Computed values

Compound; Symmetry; System; Method; Remark; Result; measured
Al6PdGe2; P-62m; -; DFT-LDA; -; enthalpy of formation -0.2 eV per atom; -
Cd2Hg3Te5; R3m; -2% biaxial strain in the (0001) plane; HSE06 hybrid DFT; -; calculated Eg (direct) 0.421 eV; -
AlB2; P6/mmm; -; DFT (PBEsol); without LO-TO splitting; ω_max(Γ) 988 1/cm; highest zone-centre phonon = 980 cm⁻¹ (hexagonal AlB2-type, Raman scattering)
V2PbSrO8; P-3; -; r2SCAN meta-GGA; -; calculated band gap 2.9 eV; -
ordered PbSe0.5Te0.5; Pmc21; -; HSE06 hybrid DFT; -; calculated band gap 1.4 eV; PbSe0.5Te0.5 (alloy, Fm-3m): band gap = 0.3 eV (300 K, optical gap)
ordered AlP0.8Sb0.2; R3m; under biaxial strain of +1% in the (0001) plane; DFT (PBEsol); without LO-TO splitting; ω_max(Γ) 441 1/cm; -
Al2CuV; P4/mmm; -; PET-MAD-S 1.6 (machine-learned potential); without LO-TO splitting; ω_max(Γ) 394 1/cm; -
ZnCa2F6; P-3m1; -; PET-MAD-S 1.6 (machine-learned potential); -; "elastic stiffness coefficient c44 46.93 GPa; isotropic Poisson ratio (VRH) 0.334; longitudinal sound velocity vl (polycrystalline) 6.033 km/s; isotropic aggregate VS 3.015 km/s; Debye temperature (elastic) 444.8 K"; -
FeCo2; C2/c; -; DFT (PBEsol); -; magnetization M 1.9 μB/atom; -
AlIn2YN4; I-4; -; PET-OMAD-S (machine-learned potential); -; "elastic stiffness coefficient c44 57.93 GPa; isotropic Poisson ratio (VRH) 0.357; longitudinal sound velocity vl (polycrystalline) 5.887 km/s; isotropic aggregate VS 2.773 km/s; Debye temperature (elastic) 380.3 K"; -
In5N2P2As; R3m; -; PET-MAD-S 1.6 (machine-learned potential); -; atomic volume 22 A^3/atom; -
TiSnO4; I-4m2; -; PBEsol+U; -; "minimum optical phonon frequency ω_min at the Γ point (imaginary modes negative) 156.1 1/cm; average ε∞ 4.949; direction-averaged n(0) 2.224; ne − no -0.032"; -
AgCuIn2; Pm; -; HISS; -; DOS within ~0.2 eV of EF 0.287 states/eV per atom; -
CsKRb2Mg4P4; I4mm; -1% biaxial strain in the (100) plane; evGW@r2SCAN; -; calculated band gap 3.0 eV; -
Ga6Ru2Ca3Li; R3m; -; HSE06 hybrid DFT; -; atomic volume 18 A^3/atom; -
Cd4Zn2SeTe5; P3m1; under biaxial strain of -1.5% in the (0001) plane; CHGNet 0.3.0 (machine-learned potential); -; atomic volume 32 A^3/atom; -
SnAl4Ni; P4/mmm; -; DFT-LDA; -; DOS within ~0.2 eV of EF 0.317 states/eV per atom; -
ordered HfTa0.5Nb0.5C2; I4/mmm; -; PET-OMat-S (machine-learned potential); -; enthalpy of formation -0.8 eV per atom; -
VCu3S3Se; R3m; -; DFT-LDA; -; calculated band gap 0.9 eV; -
chalcopyrite SnCdSb2; -; under biaxial strain of +2.4% in the (100) plane; DFT (PBEsol); doubtful: differences from other cells or methods may come from unequal k-meshes, smearings or other settings; minimum optical phonon frequency ω_min at the Γ point (imaginary modes negative) 32.67 1/cm; -
MgBi2; I4122; -; r2SCAN meta-GGA; -; atomic volume 34 A^3/atom; -
InAl3As3Bi; P3m1; -; BEEF-vdW; -; "GH 27.51 GPa; isotropic Young's modulus in the Voigt–Reuss–Hill (VRH) scheme 69.91 GPa; elastic stiffness coefficient c11 89.35 GPa; elastic stiffness coefficient c12 36.28 GPa; elastic stiffness coefficient c13 23.93 GPa; elastic stiffness coefficient c33 110.5 GPa"; -
BaLaF5; C2/c; -; r2SCAN meta-GGA; -; atomic volume 17 A^3/atom; -
Al2CuRh; P63mc; -; DFT-LDA; -; atomic volume 14 A^3/atom; -